We ran PBEsol+SOC on fct FePt and found that its density of states within about 0.4 eV of the Fermi energy is 0.833 states/eV per atom, its largest on-site spin moment is 2.917 μB and its maximum magnitude of the site-projected orbital moment is 0.065 μB. In the lab, it shows an ordered moment of 2.8 μB (for Fe, by neutron diffraction, on a bulk sample).
When Sc10C2NCl15 (P1) is calculated with HSE06, the density of states within about 0.4 eV of the Fermi energy is 0.271 states/eV per atom.